Simulation summary

| Compound | Space group | Case | Functional | Volume [Å³/atom] | experiment |
|---|---|---|---|---|---|
| B2 AlFe | - | - | DFT-PBEsol | 11.6 | volume = 12.32 Å³/atom (diffraction) |
| cubic Co4N | Pm-3m | at a pressure of 12 GPa | DFT-r2SCAN | 9.7 | - |
| monoclinic Ge6Se5 | C2/m | - | MACE-MPA-0 (machine-learned potential) | 24.4 | - |
| trigonal CSi | P3m1 | - | DFT (LDA) | 10.2 | CSi (R3m): volume = 10.36 Å³/atom (diffraction) |
| orthorhombic AsCl6NS2 | Immm | - | rev-vdW-DF2 | 23.8 | - |
| tetragonal AlCuPt2 | P4/mmm | - | DFT-r2SCAN | 13.8 | - |
| tetragonal Ag2Au4Y | I4/mmm | biaxially strained by -2% in the (001) plane | PET-MAD-S 1.6 (machine-learned potential) | 19.1 | - |
| CsCl-type AlRu | - | biaxially strained by -1.6% in the (110) plane | DFT-r2SCAN | 13.0 | unstrained AlRu (Pm-3m): volume = 13.39 Å³/atom (diffraction) |